Within r²SCAN, MgBeO₂ (space group Pna2₁, No. 33) is found to have a formation energy of -2.88 eV per atom.

SiB₂O₅ (space group I-4, No. 82) was studied in PBE, where its formation energy equals -2.50 eV per atom.

Measurements on BiSI (Pnma) find a formation enthalpy of -0.4018 eV/atom (powder, 298 K, decomposition pressure measurements). BiSI (space group I41md) was studied in r²SCAN, where its formation energy equals -0.46 eV per atom.

Be7B11 (space group C222) was studied in PBE, where its formation energy equals -0.03 eV per atom.

Within r²SCAN, TaB₃ (space group C2/m, No. 12) is found to have a formation energy of -0.47 eV per atom.

Within r²SCAN, MnNiBe₂ (space group Fm-3m, No. 225) is found to have a formation energy of -0.30 eV per atom.

Within r²SCAN+U+rVV10, LiVCl3 (space group P63/mmc) is found to have a formation energy of -1.65 eV per atom.

When FeOCl (Pmmn) is measured, the formation enthalpy is -407.1 kJ/mol (298 K). Within r²SCAN+U+rVV10, FeOCl (space group P4/nmm, No. 129) is found to have a formation energy of -1.34 eV per atom.

Within LDA, LaCo2As2 (space group I4/mmm) is found to have a formation energy of -0.82 eV per atom.

Within r²SCAN, Sb3S2Cl5 (space group I-43m) is found to have a formation energy of -0.63 eV per atom.

Dy2Pd2Pb (space group P4/mbm) was studied in PBE, where its formation energy equals -0.84 eV per atom.

La₂SeS₂ (space group Pnma, No. 62) was studied in r²SCAN+D4, where its formation energy equals -2.49 eV per atom.

In experiments on Co2C (orthorhombic, Pnnm), the formation enthalpy is 4 kcal/mol (298 K). Co₂C (space group P4₂/mnm, No. 136) was studied in PBE, where its formation energy equals 0.13 eV per atom.

Within r²SCAN, KLaS₂ (space group R-3m, No. 166) is found to have a formation energy of -2.20 eV per atom.

Within r²SCAN, FeCoPt₂ (space group P4/mmm, No. 123) is found to have a formation energy of -0.24 eV per atom.

Cr₂SnO₈ (space group C2/m, No. 12) was studied in r²SCAN+U, where its formation energy equals -1.64 eV per atom.

Within r²SCAN+rVV10, Cs₄TlBr₅ (space group C2/m, No. 12) is found to have a formation energy of -1.83 eV per atom.

Within r²SCAN+rVV10, TiVO₃ (space group R3c, No. 161) is found to have a formation energy of -3.04 eV per atom.

WNi₃ (space group P6₃/mmc, No. 194) was studied in r²SCAN, where its formation energy equals 0.01 eV per atom.

C4H2S4 (space group P1) was studied in rev-vdW-DF2, where its formation energy equals 0.20 eV per atom.

Within r²SCAN, FeRhIr (space group Cmcm) is found to have a formation energy of -0.10 eV per atom.

Ga3SbTe3 (space group Cm) was studied in r²SCAN+rVV10, where its formation energy equals -0.32 eV per atom.

CsTl₂O₂F₃ (space group R-3m, No. 166) was studied in r²SCAN+rVV10, where its formation energy equals -1.65 eV per atom.

Within r²SCAN, ZrCrP (space group P4/nmm, No. 129) is found to have a formation energy of -1.00 eV per atom.

Pb₃Zn₃WO₆(PO₄)₂ (space group P321, No. 150) was studied in HSE06, where its formation energy equals -1.89 eV per atom.

Au₄In₃Sn₅ (space group P2₁, No. 4) was studied in r²SCAN, where its formation energy equals -0.13 eV per atom.

Within r²SCAN+U, CaNiO₂ (space group Fd-3m, No. 227) is found to have a formation energy of -2.20 eV per atom.

perovskite-type GdRh₃B was studied in PBE, where its formation energy equals -0.75 eV per atom.

elpasolite Rb2KScF6 (space group Fm-3m) was studied in PBE, where its formation energy equals -3.29 eV per atom.

Within r²SCAN+rVV10, NaPbAsTe₃ (space group Cm, No. 8) is found to have a formation energy of -0.42 eV per atom.

RaLu₂Se₂Br₄ (space group P2₁/m, No. 11) was studied in r²SCAN+rVV10, where its formation energy equals -2.14 eV per atom.

Within PBE, CaAuSb (space group F-43m, No. 216) is found to have a formation energy of -0.82 eV per atom.